Calculations on TbYNi4 (F-43m) (+2% biaxial strain in the (001) plane, other dimensions held) with DFT (PBEsol) yield a total magnetic moment per atom of 1.00 μB/atom.
Calculations on cubic perovskite rubidium cadmium trifluoride (+2.25% shear strain between [001] and [110]) with PBE+SOC (remark: doubtful) yield a hole conductivity effective mass (directional harmonic mean) of 1.047 m0.
With HSE06@PBE, we obtain for AsI3 (R-3) (-0.8% uniaxial strain along [1-100]) a calculated band-gap energy of 2.84 eV. In experiments on unstrained AsI3 (R-3), the band gap is 2.54 eV (single crystal, linear extrapolation to 0 K).
With PBE+D3(BJ), we obtain for lutetium oxyiodide (P4/nmm) a ρ_calc of 7.963 g/cm³, a mean nearest-neighbor separation of 2.556 angstrom, an a-axis length of 3.825 angstrom, a lattice constant c of 9.060 angstrom and a ⟨d⟩ from the Lu site to its 4 NNs of 2.184 angstrom. Experimentally, LuOI (P4/nmm) has a = 3.85 Å.
With r2SCAN meta-GGA, we obtain for NaLaVO4 (P4/nmm) a total magnetic moment per atom of 0.00 μB/atom.
Calculations on Cr (Im-3m) with SevenNet-l3i5 (machine-learned potential) yield a bulk elastic modulus of 256 GPa. As measured, it has a bulk modulus of 162 GPa (bcc, 298 K, from elastic constants).
Calculations on NaCl-type gadolinium monosulfide with WC (remark: not the ground state) yield a calculated band-gap energy of 0.00 eV.
Calculations on TaNb3W4Mo4 (Cm) with SevenNet-0 (machine-learned potential) yield a formation energy per atom of -0.17 eV per atom.
With PET-OMat-S (machine-learned potential), we obtain for C7Si5 (P3m1) a formation energy per atom of 0.43 eV per atom.
With r2SCAN meta-GGA, we obtain for CuAc4HgGe2 (R-3m) a ρ_calc of 9.170 g/cm³, a mean nearest-neighbor separation of 3.304 angstrom, an a-axis length of 5.510 angstrom, a lattice constant c of 27.22 angstrom and a ⟨d⟩ from the Cu site to its 14 NNs of 3.579 angstrom.
Calculations on TaNbAsP (Imm2) (+1% biaxial strain in the (100) plane) with DFT (PBE) yield a distance from Ta to its farthest first-shell neighbor of 2.646 angstrom and a strain component in the direction normal to (100) of -0.822 %.
Calculations on zinc-blende FeN (F-43m) (+1.2% biaxial strain in the (001) plane) with r2SCAN meta-GGA yield a V/N of 9.4 Å^3/atom. Experiment gives unstrained FeN (F-43m) a volume of 9.99 Å³/atom (diffraction).
With DFT (PBEsol), we obtain for a sheet of gallium(II) telluride (on the lattice of GaSe) a calculated band-gap energy of 0.70 eV.
With r²SCAN+rVV10, we obtain for GaInNAs (R3m) (at 4 GPa) a calculated band-gap energy of 0.00 eV.
With DFT (PBE), we obtain for ordered Ge0.5Si0.5C (P-4m2) a calculated band-gap energy of 1.50 eV.
With DFT (PBEsol), we obtain for Zr4Nb2CN5 (P-3m1) a formation energy per atom of -1.53 eV per atom.